{"formula": "Ti3Mo2", "sg": "R-3m", "xc": "EAM (force field)", "min. optical phonon freq. at Γ (imag. as negative) [1/cm]": 172.5}
{"formula": "Al3Fe2Ca", "sg": "No. 123", "case": "sheared by +1.12% between the [110] and [001] axes", "xc": "rev-vdW-DF2", "net magnetic moment μ [μ_B/atom]": 0.17}
{"formula": "CuCd4", "sg": "No. 139", "xc": "optB88-vdW", "atomic volume [Å³ per atom]": 19.5}
{"formula": "AlSbO4 (aluminium antimonate)", "sg": "No. 13", "xc": "r2SCAN+D3(BJ)", "relative permittivity ε_r (electronic contribution, averaged over directions)": 3.752, "direction-averaged n(0)": 1.937}
{"formula": "Mg2CaAs2O8", "sg": "No. 147", "xc": "MACE-MPA-0 (machine-learned potential)", "atomic volume [Å³ per atom]": 15.3}
{"formula": "InV2", "sg": "No. 139", "case": "(001) biaxial strain, ε = -3%", "xc": "PBEsol+DMFT", "maximum dynamically screened moment of a d shell in the paramagnetic state [μB]": 0.235, "highest instantaneous on-site magnetic moment of the d electrons [μB]": 1.911, "quasiparticle mass enhancement": 1.349}
{"formula": "ordered Sr0.5Ca0.5O", "sg": "No. 123", "case": "superlattice, 3/3 stacking", "xc": "HSE06+BSE", "n_BSE(589 nm)": 2.022}
{"formula": "Hg4Pb2Se3S3", "sg": "No. 1", "case": "(001) biaxial strain, ε = +2%", "xc": "DFT (r2SCAN)", "longest S bond length in the first coordination shell [Å]": 3.055}
{"formula": "ordered Cd0.125Zn0.875Te", "sg": "No. 156", "xc": "r2SCAN+D3(BJ)", "electron effective mass m* [mₑ]": 0.12}
{"formula": "Al2TeS4", "sg": "No. 12", "xc": "RS-DDH+SOC", "calculated minimum direct energy gap [eV]": 2.845}
{"formula": "InSb-IV", "sg": "Cmcm", "case": "+2.4% uniaxial strain along [001]", "xc": "MACE-MPA-0 (machine-learned potential)", "remark": "doubtful: it relaxed to a cell whose proportions differ from the given one's by over 8%", "atomic volume [Å³ per atom]": 29.9, "experiment": "unstrained InSb (F-43m): volume 34.12 Å³/atom (diffraction)"}
{"formula": "Al2CaSe3S", "sg": "No. 37", "xc": "PET-OMAD-S (machine-learned potential)", "K_0 [GPa]": 37}